Computed values

Al₄RhLaSi₂ in P4/mmm, same cell size and shape as SrRhAl₄Si₂ by SG4 -> density of states within about 0.2 eV of the Fermi energy 0.315 states/eV per atom
PbSiC in Imm2 by HSE06 -> density of states within about 0.2 eV of the Fermi energy 0.152 states/eV per atom
ZnGe in Cmc2₁ by r2SCAN (remark: doubtful) -> density of states within about 0.2 eV of the Fermi energy 0.313 states/eV per atom
Ti3Ni2Ga in P4/mmm by HISS -> density of states within about 0.2 eV of the Fermi energy 0.532 states/eV per atom
VNbGe4 in C2/m by PBEsol -> density of states within about 0.2 eV of the Fermi energy 0.373 states/eV per atom, Voigt–Reuss–Hill shear modulus 117.4 GPa, VRH-averaged elastic modulus E 279.6 GPa, VRH Poisson's ratio 0.191, vL (polycrystal) 6.224 km/s, S-wave velocity of the polycrystalline material 3.848 km/s
TiCuF₆ in Fm-3m by MS2 -> density of states within about 0.2 eV of the Fermi energy 0.471 states/eV per atom, spin polarization near the Fermi level -100 %, maximum local spin moment 0.834 μ_B
AgIr7 in P4/mmm, -1% biaxial strain in the (110) plane by PBEsol -> density of states within about 0.2 eV of the Fermi energy 0.845 states/eV per atom, total energy per atom referenced to zero strain 4.978 meV/atom, average of the two in-plane principal stresses (tension taken as positive) -5.707 GPa
Al₃Pd₂Sc in P6/mmm by r2SCAN -> density of states within about 0.2 eV of the Fermi energy 0.404 states/eV per atom
Ta2WRu in Fm-3m by HSE06 -> density of states within about 0.2 eV of the Fermi energy 0.185 states/eV per atom, mean carrier speed at the Fermi energy 5.164 10⁵ m/s
infinite-layer CuSrO₂ in P4/mmm by r2SCAN -> density of states within about 0.2 eV of the Fermi energy 0.174 states/eV per atom, mean carrier speed at the Fermi energy 6.893 10⁵ m/s
Pb₂Ta₂CGe₃ in Pmm2 by optB86b-vdW -> density of states within about 0.2 eV of the Fermi energy 0.463 states/eV per atom
Al₂CuRh in P6₃mc by PBEsol -> density of states within about 0.2 eV of the Fermi energy 0.381 states/eV per atom, Voigt–Reuss–Hill shear modulus 57.38 GPa, VRH-averaged elastic modulus E 152.6 GPa, elastic stiffness coefficient c11 249.5 GPa, elastic stiffness coefficient c12 91.07 GPa, elastic stiffness coefficient c13 110.7 GPa
YNi4Si in Cmmm, on the lattice of YNi4Al by r2SCAN -> density of states within about 0.2 eV of the Fermi energy 0.628 states/eV per atom, intraband plasma frequency ωp (isotropic average) 4.340 eV, directionally averaged resistivity–mean free path product 11.23 10⁻¹⁶ Ω m²
Hf2Nb2CN3 in Pmm2 by HSE06 -> density of states within about 0.2 eV of the Fermi energy 0.289 states/eV per atom
InLaMg₂Si in I4mm by HSE06 -> density of states within about 0.2 eV of the Fermi energy 0.465 states/eV per atom
AlMn₂B₂ MAB phase, +2% strain along the [100] axis, no transverse cell relaxation by r2SCAN+rVV10 -> density of states within about 0.2 eV of the Fermi energy 0.324 states/eV per atom, spin polarization near the Fermi level 57.23 %, maximum local spin moment 0.539 μ_B, total energy per atom referenced to zero strain 5.162 meV/atom, uniaxial stress (tension positive) 9.242 GPa [experiment: unstrained AlMn2B2 (Cmmm): ordered moment 0.71 μB (for Mn, 1.6 K, neutron powder diffraction)]
NiAuSb in F-43m by r2SCAN -> density of states within about 0.2 eV of the Fermi energy 0.508 states/eV per atom, mean carrier speed at the Fermi energy 7.919 10⁵ m/s, intraband plasma frequency ωp (isotropic average) 6.987 eV, directionally averaged resistivity–mean free path product 8.508 10⁻¹⁶ Ω m²
ordered CuS₀.₅Te₀.₅ in P-4m2 by r2SCAN -> density of states within about 0.2 eV of the Fermi energy 0.583 states/eV per atom, mean carrier speed at the Fermi energy 4.939 10⁵ m/s
Al₂PtNi in I-4m2 by rVV10 -> density of states within about 0.2 eV of the Fermi energy 0.250 states/eV per atom, mean carrier speed at the Fermi energy 7.490 10⁵ m/s
La₂CaTe₃ in P-3m1, [0001]–[1-100] shear strain: +1.8% by WC -> density of states within about 0.2 eV of the Fermi energy 0.505 states/eV per atom
Sr2Cu in Pnnm by HSE06 -> density of states within about 0.2 eV of the Fermi energy 0.620 states/eV per atom, Voigt–Reuss–Hill shear modulus 9.47 GPa, VRH-averaged elastic modulus E 24.07 GPa, VRH Poisson's ratio 0.271, vL (polycrystal) 3.084 km/s, S-wave velocity of the polycrystalline material 1.730 km/s
CuPdSr₂ in R3m, biaxially strained by -3% in the (11-20) plane by mBEEF -> density of states within about 0.2 eV of the Fermi energy 0.644 states/eV per atom, mean carrier speed at the Fermi energy 4.731 10⁵ m/s
SnCGeSi5 in Pmm2, +4.5% shear strain between [001] and [010] by r2SCAN -> density of states within about 0.2 eV of the Fermi energy 0.063 states/eV per atom, total energy per atom referenced to zero strain 9.050 meV/atom, tangential stress 3.366 GPa
V₂PtS₄Se₂ in C2/m by LDA -> density of states within about 0.2 eV of the Fermi energy 0.239 states/eV per atom
C54 TiGe2 in Fddd, -0.5% biaxial strain in the (001) plane by HSE06 -> density of states within about 0.2 eV of the Fermi energy 0.275 states/eV per atom, total energy per atom referenced to zero strain 0.493 meV/atom, average of the two in-plane principal stresses (tension taken as positive) -1.045 GPa
orthorhombic SnAg₃, ε_biax = +2% in the (001) plane, all other strains zero by SCAN+rVV10 -> density of states within about 0.2 eV of the Fermi energy 0.248 states/eV per atom, total energy per atom referenced to zero strain 10.07 meV/atom, average of the two in-plane principal stresses (tension taken as positive) 3.890 GPa
AuTa in P4/nmm by LDA -> density of states within about 0.2 eV of the Fermi energy 0.965 states/eV per atom, mean carrier speed at the Fermi energy 2.954 10⁵ m/s
RuScSr₂O₆ in Fm-3m, same cell size and shape as Ba₂ScRuO₆ by LDA -> density of states within about 0.2 eV of the Fermi energy 0.486 states/eV per atom, spin polarization near the Fermi level 14.14 %, maximum local spin moment 1.076 μ_B [experiment: unstrained RuScSr2O6 (P21/c): ordered moment 1.97 μB (for Ru, 3 K, neutron powder diffraction)]
InB₃P₂As₂ in Amm2 by PBEsol -> density of states within about 0.2 eV of the Fermi energy 0.053 states/eV per atom, Voigt–Reuss–Hill shear modulus 56.05 GPa, VRH-averaged elastic modulus E 142.9 GPa, VRH Poisson's ratio 0.275, empirically predicted hardness HV 8.464 GPa, vL (polycrystal) 6.206 km/s
TiTaCoAl5 in P4/mmm by r2SCAN+rVV10 (remark: not the ground state) -> density of states within about 0.2 eV of the Fermi energy 0.484 states/eV per atom, spin polarization near the Fermi level -23.94 %, maximum local spin moment 2.111 μ_B
Al₃La in Pmmn by HSE06 -> density of states within about 0.2 eV of the Fermi energy 0.284 states/eV per atom
MgCaBa in P4/nmm by vdW-DF-cx -> density of states within about 0.2 eV of the Fermi energy 1.090 states/eV per atom